First-principles data

Cs2KRbPt2C4 [#8] by DFT-PBEsol => cell volume per atom 27 Å³ per atom
SnWPt2S4Se4 [#12] by vdW-DF-cx => calculated bandgap energy 0.0 eV
Nb2H [#12] by DFT-r2SCAN => E_form -0.2 eV per atom
Cu2HgSnS4 [#121] by DFT-r2SCAN (remark: doubtful) => c-axis phonon thermal conductivity κph at T = 300 K 1.604 W/mK
W2ZnO4 [#227] by DFT-HSE06 => cell volume per atom 11 Å³ per atom
SnCl3Br [#31], at 3 GPa by HLE16 => calculated min. direct gap 3.246 eV
Ta4WRu3 [#139] by SevenNet-l3i5 (machine-learned potential) => K0 234 GPa
ZnTe [F-43m], -1.5% biaxial strain in the (001) plane by DFT (LDA) => cell volume per atom 26 Å³ per atom [measured: unstrained ZnTe (F-43m): volume = 28.08 Å³/atom (diffraction)]